{"formula": "BaNi2GaSi", "sg": "I4mm", "xc": "DFT (PBE)", "atomic volume [A^3/atom]": 20.3}
{"formula": "orthorhombic PtSi", "sg": "Pnma", "lab value": "volume = 14.95 Å³/atom (diffraction)", "xc": "DFT (LDA)", "atomic volume [A^3/atom]": 14.8}
{"formula": "ScLuF6", "sg": "P2/m", "xc": "PET-MAD-S 1.6 (machine-learned potential)", "atomic volume [A^3/atom]": 12.8}
{"formula": "SiC3", "sg": "Pmm2", "xc": "PBE+D3(BJ)", "atomic volume [A^3/atom]": 10.9}
{"formula": "MoRe", "sg": "P3m1", "xc": "DFT (PBE)", "atomic volume [A^3/atom]": 15.5}
{"formula": "WO3", "sg": "P4/nmm", "case": "+1.5% biaxial strain in the (001) plane", "lab value": "unstrained WO3 (P4/nmm): volume = 13.83 Å³/atom (diffraction)", "xc": "DFT (PBEsol)", "atomic volume [A^3/atom]": 14.2}
{"formula": "WMoN2", "sg": "P6_3/mmc", "xc": "DFT (PBEsol)", "atomic volume [A^3/atom]": 9.9}
{"formula": "LiSbSe2", "sg": "Pmmn", "xc": "PET-OMat-S (machine-learned potential)", "atomic volume [A^3/atom]": 23.6}
{"formula": "Li2H2AsCl", "sg": "Pmm2", "xc": "DFT (PBE)", "atomic volume [A^3/atom]": 16.6}
{"formula": "ZrTi3Si4", "sg": "Pm", "xc": "PET-MAD-S 1.6 (machine-learned potential)", "atomic volume [A^3/atom]": 15.6}
{"formula": "K6TaNbO16", "sg": "C2", "case": "(001)-plane biaxial strain: -2%", "xc": "DFT (PBE)", "atomic volume [A^3/atom]": 15.7}
{"formula": "powellite (calcium molybdate)", "lab value": "volume = 12.99 Å³/atom (298 K, diffraction)", "xc": "DFT (r2SCAN)", "atomic volume [A^3/atom]": 13.0}